First-principles data

Calculations on 8H-zinc sulfide [P6<sub>3</sub>mc, #186] (+3% uniaxial strain parallel to [0001]) with DFT-LDA yield an E<sub>strain</sub> of 6.530 meV atom⁻¹ and an applied uniaxial stress (σ > 0 for tension) of 3.740 GPa.
With HSE06@PBE, we obtain for tetragonal Sr<sub>3</sub>Hf<sub>2</sub>ZrO<sub>9</sub> [P4/mmm, #123] (biaxially strained by +3% in the (001) plane) a theoretical direct gap E<sub>g</sub>,dir of 5.489 eV.
With DFT (PBEsol), we obtain for cubic SnPb<sub>3</sub> [Fm-3m, #225] (in the ZnPb<sub>3</sub> lattice) a density of states N(E) averaged over approximately E<sub>F</sub> ± 0.2 eV of 0.574 states/eV per atom.
With DFT (PBEsol), we obtain for a 2D slab of ordered In<sub>0.5</sub>Ga<sub>0.5</sub>S<sub>0.5</sub>Se<sub>0.5</sub> (isotropic in-plane strain of +0.5%) a directionally averaged hole effective mass (harmonic mean) of 0.279 m_0, an E<sub>strain</sub> of 0.286 meV atom⁻¹ and an average in-plane stress (tensile positive) of 0.410 N/m.
With PET-OMat-S (machine-learned potential), we obtain for trigonal Zr<sub>4</sub>Al<sub>2</sub>CN [P-3m1, #164] a lowest optical phonon frequency at Γ (imaginary shown as negative) of 66.15 cm-1.
With DFT (PBEsol), we obtain for monoclinic lanthanum niobate [P2/c, #13] a theoretical direct gap E<sub>g</sub>,dir of 3.573 eV. Experiment gives LaNbO4 (monoclinic fergusonite, C2/c) a band gap of 4.35 eV (powder, UV-vis diffuse reflectance).
Calculations on 1T-TaSe2 [P-3m1] (+1% biaxial strain in the (0001) plane) with optB88-vdW yield a density of states N(E) averaged over approximately E<sub>F</sub> ± 0.2 eV of 0.628 states/eV per atom, an average band velocity magnitude at E<sub>F</sub> of 4.364 10⁵ m/s, an E<sub>strain</sub> of 2.444 meV atom⁻¹ and an average in-plane normal stress (+ tensile, − compressive) of 1.420 GPa.
With GFN1-xTB (tight binding), we obtain for Ga2PAs [Pmn21] (-2% biaxial strain in the (001) plane) an E<sub>strain</sub> of 5.882 meV atom⁻¹ and an average in-plane normal stress (+ tensile, − compressive) of -2.073 GPa.
With PET-OMat-S (machine-learned potential), we obtain for trigonal ZrSiGe<sub>2</sub> [P3m1, #156] a VRH shear modulus G of 18.14 GPa, a Hill Young's modulus E<sub>H</sub> of 50.43 GPa, a C<sub>11</sub> of 73.82 GPa, a C<sub>12</sub> of 64.36 GPa, a C<sub>13</sub> of 75.67 GPa and a C<sub>33</sub> of 181.8 GPa.
Calculations on orthorhombic Ga<sub>2</sub>AlP<sub>3</sub> [C222<sub>1</sub>, #20] with MACE-MPA-0 (machine-learned potential) yield an average volume per atom of 21 Å3/atom.
Calculations on rhombohedral ZnIn<sub>2</sub>GeO<sub>6</sub> [R-3, #148] with DFT (PBE) yield a m<sub>e</sub>* of 0.17 m_0.
With Stillinger-Weber (force field), we obtain for trigonal Hg<sub>2</sub>ZnS<sub>2</sub>Se [P3m1, #156] an average volume per atom of 24 Å3/atom.
Calculations on rhombohedral ordered GaP<sub>0.6</sub>As<sub>0.4</sub> [R3m, #160] with MACE-MPA-0 (machine-learned potential) yield a VRH shear modulus G of 40.21 GPa, a Hill Young's modulus E<sub>H</sub> of 102.5 GPa, a C<sub>11</sub> of 134.9 GPa, a C<sub>12</sub> of 49.45 GPa, a C<sub>13</sub> of 42.14 GPa and a C<sub>33</sub> of 143.7 GPa.
With DFT (PBEsol), we obtain for rhombohedral Y<sub>2</sub>Sc<sub>3</sub>Al<sub>2</sub>N<sub>7</sub> [R3m, #160] (biaxially strained by +1% in the (0001) plane) an E<sub>strain</sub> of 3.034 meV atom⁻¹ and an average in-plane normal stress (+ tensile, − compressive) of 4.449 GPa.
With DFT (PBE), we obtain for trigonal TiMo<sub>2</sub> [P-3m1, #164] (remark: without LO-TO splitting) an ω<sub>max</sub>(Γ) of 248 cm-1.
Calculations on trigonal Au<sub>2</sub>BiGaO<sub>4</sub> [P-3m1, #164] with HSE06@PBE yield a theoretical E<sub>gap</sub> of 1.0 eV.